1. Hf$_2$Se$_3$S, freestanding sheet: PBE electron affinity χ 5.02 eV
2. 8H-SiC (P63mc), +3% biaxial strain in the (0001) plane: r²SCAN computed E$_{gap}$ 1.95 eV; vs measured: unstrained SiC (8-layer polytype, P63mc): band gap 2.8 eV (optical)
3. rhombohedral ScYO$_3$ (#167), 6 GPa: PBEsol computed minimum direct band gap 3.783 eV
4. tetragonal CuPb$_2$H$_6$ (#139): LDA DOS at E$_F$ 0.144 states/eV per atom
5. NbFeCoSi (F-43m), +3% uniaxial strain along [110]: CHGNet 0.3.0 (machine-learned potential) mean atomic volume 12.6 Å3/atom
6. CdHgS2 (P3m1): PET-OMAD-S (machine-learned potential) formation energy -0.41 eV atom⁻¹
7. trigonal Cu$_2$LiH$_6$ (#150): PBEsol density of states N(E) averaged over approximately E$_F$ ± 0.2 eV 0.119 states/eV per atom
8. hexagonal SbVSe$_4$ (#194): vdW-DF-C09 (remark: doubtful: it includes the strain energy of another functional's geometry) formation energy -0.31 eV atom⁻¹
9. monoclinic SnCo$_3$Nb$_3$GeSi$_2$ (#6), [100] axis strained by +2%, remaining dimensions unchanged: r²SCAN average distance from each atom to its closest neighbor 2.392 Å
10. Sn2ZnO3 (P4mm): rev-vdW-DF2 electron effective mass m* 0.92 m0
11. chalcopyrite InCuSe$_2$, [110] axis strained by +2.25%, remaining dimensions unchanged: HSEsol computed minimum direct band gap 0.473 eV; vs measured: unstrained InCuSe2 (chalcopyrite, I-42d): band gap 1.02 eV
12. AgNiAl3 (P3m1): EAM (force field) C$_{11}$ 60.20 GPa, C$_{12}$ 89.91 GPa, C$_{13}$ 60.45 GPa, C$_{33}$ 137.2 GPa, C$_{44}$ 7.80 GPa
13. trigonal GaInSe$_2$ (#156), -3% [11-20] uniaxial strain: PBEsol+D3(BJ) harmonic average of the effective mass of holes over crystal directions 0.264 m0, E$_{strained}$ − E$_{unstrained}$ 5.152 meV atom⁻¹, uniaxial normal stress (compression negative) -2.268 GPa
14. BeCd4Se2Te3 (Cm), +2% uniaxial strain along [001]: r²SCAN cell length a 22.61 Å, lattice constant b 4.335 Å, lattice constant c 6.357 Å, density 5.545 g cm⁻³, average distance from each atom to its closest neighbor 2.577 Å, d$_{min}$(Cd–first shell) 2.666 Å
15. monoclinic SnSiO$_4$ (#4), +1.5% [010] uniaxial strain: PBE (remark: doubtful) harmonic average of the effective mass of holes over crystal directions 4.828 m0
16. rhombohedral SnGeO$_4$ (#166), using the SnSiO$_4$ cell parameters: HSE06@PBE computed E$_{gap}$ 5.11 eV